Simulation summary

## Sr$_{3}$HfZrO$_{7}$ [I4mm, #107]
revTPSS results
directionally averaged hole effective mass (harmonic mean): 1.354 m₀

## chalcopyrite zinc silicon diarsenide [I-42d, #122], (110) in-plane biaxial strain of -2.4%
evGW0@r2SCAN results
theoretical energy gap: 1.46 eV
experiment: unstrained ZnSiAs2 (chalcopyrite, I-42d): band gap 1.7 eV (300 K, direct)

## La$_{4}$AsTe$_{3}$ [Cmmm, #65]
PET-MAD-S 1.6 (machine-learned potential) results
mean atomic volume: 32.9 Å³ per atom

## Be$_{3}$HgZn$_{3}$Te$_{7}$ [R3m, #160]
DFT-PBEsol results
mean atomic volume: 26.3 Å³ per atom

## orthorhombic perovskite potassium metaniobate, +4.5% [001]/[100] shear strain
mBJ results
remark: doubtful
directionally averaged hole effective mass (harmonic mean): 1.911 m₀

## AgBi3S5 [C2/m], -1.5% biaxial strain in the (100) plane
DFT-PBEsol results
directionally averaged hole effective mass (harmonic mean): 0.508 m₀
E$_{strain}$: 2.426 meV per atom
direction-averaged in-plane stress σ$_{ip}$ (positive for tension): -1.059 GPa

## PtAuO2 [P2/m], -2% uniaxial strain along [001]
SevenNet-0 (machine-learned potential) results
E$_{strain}$: 1.674 meV per atom
longitudinal stress in uniaxial tension (+) or compression (−): -1.657 GPa

## Hf$_{3}$NiO [Cmcm, #63], fixed Hf$_{3}$NiN cell
PBEsol+DMFT results
largest long-lived d-shell local moment in the paramagnetic state: 0.046 μ_B
maximum short-time (τ = 0) d-shell moment: 1.066 μ_B
mass enhancement m*/m: 1.052

## Nb6Zn7 [R-3m]
hybrid DFT (HSE06) results
theoretical energy gap: 0.00 eV

## MnFePtPd [Imm2, #44]
DFT (r2SCAN) results
electronic DOS in a window of about ±0.4 eV centered on the Fermi energy: 0.689 states/eV per atom
G$_{Hill}$: 52.55 GPa
VRH Young's modulus: 142.6 GPa
Γ-point frequency of the computational cell's topmost phonon branch: 233.6 cm⁻¹
maximum spin magnetic moment on a single atom: 4.122 μ_B
Hill-averaged Poisson ratio: 0.357

## Mn$_{2}$RuC$_{6}$As$_{6}$ [P-31m, #162]
DFT-PBEsol results
remark: not the ground state
ρ$_{calc}$: 4.092 g cm⁻³
average nearest-neighbor distance: 1.879 Å
unit-cell parameter a: 7.244 Å
lattice constant c: 6.542 Å
average distance from the As site to its first coordination shell: 1.746 Å

## Fe$_{7}$Pt$_{2}$Co$_{5}$ [P4/mmm, #123]
DFT-PBEsol results
ρ$_{calc}$: 10.84 g cm⁻³
average nearest-neighbor distance: 2.457 Å
unit-cell parameter a: 2.736 Å
lattice constant c: 22.01 Å
average distance from the Co site to its 12 nearest neighbors: 2.532 Å

## BaWSe$_{3}$ [Pm-3m, #221]
r2SCAN-L results
electronic DOS in a window of about ±0.2 eV centered on the Fermi energy: 0.567 states/eV per atom

## HfNi$_{7}$ [P-6m2, #187]
DFT-PBEsol results
magnetic moment per atom: 0.14 μB/atom

## ZrHfSe2Te2 [P2/m], -1.5% uniaxial strain along [100]
HISS results
theoretical energy gap: 0.27 eV

## Zr$_{5}$CrN$_{6}$ [C2/m, #12]
PBEsol+DMFT results
remark: not the ground state
largest long-lived d-shell local moment in the paramagnetic state: 2.602 μ_B
maximum short-time (τ = 0) d-shell moment: 2.861 μ_B

## K$_{2}$NaSmCl$_{6}$ [Fm-3m, #225]
PBEsol+SOC results
magnetic moment per atom: 0.50 μB/atom

## Pb5ZnSe6 [C2/m], +1% uniaxial strain along [001]
PET-OMAD-S (machine-learned potential) results
E$_{strain}$: 0.352 meV per atom
longitudinal stress in uniaxial tension (+) or compression (−): 0.415 GPa

## TaTiAl$_{10}$ [R-3, #148], (11-20) in-plane biaxial strain of -1%
MACE-MPA-0 (machine-learned potential) results
mean atomic volume: 15.6 Å³ per atom

## L10 NiPt [P4/mmm, #123], (100) in-plane biaxial strain of +1.2%
WC results
magnetic moment per atom: 0.47 μB/atom
experiment: unstrained Ni0.5Pt0.5 (alloy, Fm-3m): saturation moment per atom 0.22 μB (average moment per atom)

## α-diboron trioxide [P3$_{1}$21, #152], ε_[0001] = +1.5%, uniaxial
GLLB-SC results
theoretical energy gap: 10.92 eV
experiment: unstrained B2O3 (α, hexagonal, P3121): band gap 9.0 eV

## MgY$_{2}$SiO$_{6}$ [R-3, #148]
DFT-PBEsol results
bulk modulus K: 174 GPa

## Ti$_{3}$Cr$_{2}$ [I4/mmm, #139]
SevenNet-l3i5 (machine-learned potential) results
remark: without LO-TO splitting
ω$_{max}$(Γ): 286 cm⁻¹

## RuIn$_{3}$ [P4$_{2}$/mnm, #136]
SevenNet-0 (machine-learned potential) results
heat of formation: -0.17 eV/atom